{"compound": "intermetallic La2Co3Ga", "space_group": "R-3m", "method": "r2SCAN", "enthalpy of formation [eV atom⁻¹]": -0.1}
{"compound": "sodium cobalt oxide (Na3CoO3)", "space_group": "P-1", "method": "PBE", "calculated band gap [eV]": 0.5}
{"compound": "strontium copper scandium sulfide (SrCuScS3)", "space_group": "Cmcm", "method": "r²SCAN+rVV10", "rigidity modulus [GPa]": 38, "Young modulus [GPa]": 97}
{"compound": "Ca3BiO3Br3", "space_group": "R3m", "method": "HSEsol", "calculated band gap [eV]": 5.0}
{"compound": "nickel tungsten chloride (NiW2Cl8)", "space_group": "C2/m", "method": "r²SCAN+U+rVV10", "mean atomic volume [Å³ per atom]": 23}
{"compound": "Bi4Si3O12", "space_group": "I-43m", "method": "r2SCAN", "enthalpy of formation [eV atom⁻¹]": -2.0}
{"compound": "NaCu6Se2", "space_group": "P4/mmm", "method": "r²SCAN+rVV10", "crystallographic density Dx [g/cm3]": 6.69, "energy relative to the most stable decomposition products [meV atom⁻¹]": 54, "crystal binding energy relative to isolated atoms [eV atom⁻¹]": 3.74, "total DOS at the Fermi energy [per eV per atom]": 0.20}
{"compound": "praseodymium scandium silicide (PrScSi)", "space_group": "I4/mmm", "method": "PBE", "remark": "4f moments left out", "largest atomic magnetic moment [Bohr magnetons]": 0.19, "Js [T]": 0.11, "magnitude of the spin polarization at the Fermi level [%]": 17, "lowest energy among non-FM spin configurations, referenced to FM [meV per magnetic atom]": 1.9}
{"compound": "potassium sodium chloride (KNa3Cl4)", "space_group": "Pm-3m", "method": "r²SCAN0", "mean atomic volume [Å³ per atom]": 25}
{"compound": "lithium beryllium hydride (LiBeH3)", "space_group": "C2/c", "method": "r2SCAN", "mean atomic volume [Å³ per atom]": 8, "expt.": "LiBeH3 (Pnma): volume = 6.30 Å³/atom (diffraction)"}
{"compound": "PtSe2Br6", "space_group": "P-1", "method": "r²SCAN+rVV10", "mean atomic volume [Å³ per atom]": 29}
{"compound": "cesium manganese telluride (CsMn3Te4)", "space_group": "P2", "method": "PBE", "net magnetic moment μ [Bohr magnetons per atom]": 0.5}
{"compound": "rubidium protactinium fluoride (RbPaF6)", "space_group": "Cmme", "method": "r2SCAN", "calculated band gap [eV]": 4.7}
{"compound": "cesium tantalum telluride (CsTaTe3)", "space_group": "Ima2", "method": "r2SCAN", "crystallographic density Dx [g/cm3]": 5.93, "energy relative to the most stable decomposition products [meV atom⁻¹]": 53, "crystal binding energy relative to isolated atoms [eV atom⁻¹]": 3.80, "total DOS at the Fermi energy [per eV per atom]": 0.202}
{"compound": "potassium cobalt manganese sulfide (K2CoMnS4)", "space_group": "C2", "method": "r2SCAN", "largest atomic magnetic moment [Bohr magnetons]": 3.08, "Js [T]": 0.00, "lowest energy among non-FM spin configurations, referenced to FM [meV per magnetic atom]": -260}
{"compound": "scandium vanadium carbide (ScVC2)", "space_group": "R-3m", "method": "r2SCAN", "mean atomic volume [Å³ per atom]": 10}
{"compound": "barium gadolinium cobalt oxide (Ba3Gd2Co2O10)", "space_group": "P321", "method": "r2SCAN", "calculated band gap [eV]": 1.4}
{"compound": "cubic perovskite HfPbO3", "method": "DD-r²SCANH with spin-orbit coupling", "calculated band gap [eV]": 3.6, "expt.": "HfPbO3 (perovskite, Pbam): band gap = 3.4 eV (optical measurement)"}
{"compound": "manganese chromium sulfide (Mn3Cr2S8)", "space_group": "Imm2", "method": "r2SCAN", "largest atomic magnetic moment [Bohr magnetons]": 3.98, "Js [T]": 0.33, "magnitude of the spin polarization at the Fermi level [%]": 5, "lowest energy among non-FM spin configurations, referenced to FM [meV per magnetic atom]": -8}
{"compound": "LuRbOF2", "space_group": "Pmma", "system": "without spin polarization", "method": "r²SCAN+rVV10", "crystallographic density Dx [g/cm3]": 6.32, "crystal binding energy relative to isolated atoms [eV atom⁻¹]": 5.60}
{"compound": "PbPdO2", "space_group": "Imma", "method": "r²SCAN+rVV10", "rigidity modulus [GPa]": 20, "Young modulus [GPa]": 56}
{"compound": "NbS2Br2", "space_group": "P-1", "method": "HSE06", "calculated band gap [eV]": 2.5}
{"compound": "radium lead fluoride (RaPbF6)", "space_group": "R-3m", "method": "r2SCAN", "enthalpy of formation [eV atom⁻¹]": -2.9}
{"compound": "magnesium iron oxide (MgFeO3)", "space_group": "R3", "method": "r²SCAN+U", "mean atomic volume [Å³ per atom]": 10}
{"compound": "Lu4In2O9", "space_group": "C2/m", "method": "HSE06", "enthalpy of formation [eV atom⁻¹]": -2.9}
{"compound": "Rb3Lu(PO4)2", "space_group": "P-3m1", "method": "HSE06", "mean atomic volume [Å³ per atom]": 16}
{"compound": "strontium silver silicide (SrAg2Si2)", "space_group": "I4/mmm", "method": "r2SCAN", "calculated band gap [eV]": 0.0}
{"compound": "titanium tantalum vanadium carbide (TiTa2VC4)", "space_group": "I4/mmm", "method": "r2SCAN", "enthalpy of formation [eV atom⁻¹]": -0.7}
{"compound": "potassium ruthenium bromide (K2RuBr6)", "space_group": "I4/mmm", "method": "r²SCAN+rVV10", "largest atomic magnetic moment [Bohr magnetons]": 1.38, "Js [T]": 0.00, "lowest energy among non-FM spin configurations, referenced to FM [meV per magnetic atom]": -26}
{"compound": "potassium manganese chloride (K2MnCl4)", "space_group": "Cmce", "method": "r²SCAN+U+rVV10", "net magnetic moment μ [Bohr magnetons per atom]": 0.0}
{"compound": "CdRuBr6", "space_group": "C2", "method": "r²SCAN+rVV10", "enthalpy of formation [eV atom⁻¹]": -0.6}
{"compound": "nickel oxide (Ni7O8)", "space_group": "C2/m", "method": "r²SCAN+U", "largest atomic magnetic moment [Bohr magnetons]": 1.66, "Js [T]": 0.00, "lowest energy among non-FM spin configurations, referenced to FM [meV per magnetic atom]": -51}